DFT results

a (010)-oriented ZrTiNbN3 surface (Imm2) (4.4 Å thick layer) was studied in DFT-r2SCAN, where its surface energy equals 1.43 J/m².

a (111)-oriented Cu3Au-type VPt3 surface (9.1 Å thick layer) was studied in DFT-r2SCAN, where its magnetic moment per atom equals 0.29 Bohr magnetons per atom.

Within DFT-PBE, the (11-20) facet of TlBiSe2 (thallium bismuth diselenide) (R-3m) (6.5 Å thick layer) is found to have a surface energy of 0.46 J/m².

A slab cut parallel to the (110) plane of TaAl (~12 Å slab cut parallel to {100} of the cubic parent structure, with Co occupying the outermost Al sites) was studied in DFT-PBEsol, where its DOS near EF (about ±0.2 eV) equals 1.059 states/eV per atom.

Within DFT-PBE, the (11-20) surface of ZrNbN2 (P-6m2) (6.1 Å film) is found to have a surface energy of 2.26 J/m².

BaSrAg4O4 (I-4m2) was studied in PBE+D3(BJ) (remark: doubtful: it includes the strain energy of another functional's geometry), where its enthalpy of mixing ΔH_mix from the I41/amd end members BaAg2O2 and SrAg2O2 equals 6.414 meV/atom.

Within DFT-PBEsol, the (11-20) surface of Si2GeSn (P3m1) (6.1 Å film, hydrogen-capped) is found to have a calculated energy band gap of 1.97 eV.

NiCuAl2 (P4/mmm) was studied in WC, where its DOS near EF (about ±0.2 eV) equals 0.230 states/eV per atom.

a (110)-oriented rock-salt rubidium hydride surface (Fm-3m) (12.6 Å thick layer) was studied in DFT (LDA), where its surface energy equals 0.36 J/m².

Ti2O3 (dititanium trioxide) (R-3c) was studied in PET-OMat-S (machine-learned potential), where its cell volume per atom equals 10.6 Å³ per atom. As measured, it has a volume of 10.44 Å³/atom (diffraction).

Within DFT-PBE, a (100)-oriented TiNbO4 surface (Cmmm) (6.6 Å thick layer) is found to have a work function φ of 4.82 eV.

ScSbSeTe2 (Cm) was studied in PBE+D3(BJ), where its cell parameter a equals 13.80 Å, its lattice constant b equals 3.895 Å and its cell parameter along the c axis equals 9.909 Å.

ThCN (C2/m) was studied in DFT-HSE06, where its calculated max. energy gap near EF equals 2.256 eV and its calculated highest occupied to lowest unoccupied eigenvalue gap equals 2.256 eV.

Within rSCAN, a (11-20)-oriented wurtzite beryllium selenide surface (P6_3mc) (14.6 Å thick layer) is found to have a VBM depth below vacuum of 6.29 eV.

Within DFT-PBE, a (001)-oriented PdAg2 surface (Immm) (13.0 Å thick layer) is found to have a surface energy of 0.99 J/m².

Within DFT-PBE, CsCl-type nickel monoaluminide is found to have a DOS near EF (about ±0.2 eV) of 0.416 states/eV per atom and an average Fermi velocity of 7.303 10⁵ m/s.

Within DFT-r2SCAN, a neutral native Au interstitial in ThAu (Cmcm) (calculated in a cell of 24 atoms) is found to have a DOS near EF (about ±0.4 eV) of 0.857 states/eV per atom.

a (110)-oriented NiCu5 surface (P4/mmm) (3.6 Å thick layer) was studied in DFT-PBE, where its DOS near EF (about ±0.2 eV) equals 0.782 states/eV per atom.

Within PET-OMat-S (machine-learned potential), TaW2Mo (C2/c) is found to have a cell volume per atom of 16.5 Å³ per atom.

A neutral Ge interstitial in SiGe3O8 (C2) (24-atom cell, from the pure elements) was studied in DFT-PBEsol, where its energy of formation equals 1.57 eV.

Within DFT-PBE, a neutral O vacancy (next to 1 Hf and 1 Zr) in Ba2HfZrO6 (P4/mmm) (calculated in a cell of 30 atoms) is found to have an average displacement of first-nearest-neighbor atoms away from the defect site of 0.032 Å and a maximum host-atom displacement of 0.080 Å.

Within PBE0@PBE, Mg3CdZn2O6 (P3m1) is found to have a calculated max. energy gap near EF of 2.712 eV and a calculated highest occupied to lowest unoccupied eigenvalue gap of 2.712 eV.

Within DFT-r2SCAN, a (010)-oriented ScInN2 surface (Pmmn) (6.9 Å thick layer) is found to have a VBM depth below vacuum of 4.22 eV.

Within DFT-PBEsol, a 2D sheet of CdTeMoO6 (P-42_1m) (layer number N = 1) is found to have an E_vac − E_CBM of 4.84 eV.